DFT results

[PBE+D3(BJ)] ordered SnS1.25Te0.75 (Pm): mass per unit volume = 5.486 g/cm^3, mean nearest-neighbour (NN) spacing = 2.691 Å, lattice constant a = 6.593 Å, lattice constant b = 3.791 Å, lattice constant c = 12.33 Å, angle β between the conventional lattice vectors a and c = 90.22 degrees
[r2SCAN] Zn3WN4 (Pmn21): mass per unit volume = 7.392 g/cm^3, mean nearest-neighbour (NN) spacing = 1.932 Å, lattice constant a = 6.524 Å, lattice constant b = 5.646 Å, lattice constant c = 5.318 Å, mean W–neighbor distance (4 nearest neighbors) = 1.878 Å [observed: a = 6.56, b = 5.681, c = 5.324 Å (synchrotron powder XRD, on the paper's own axes)]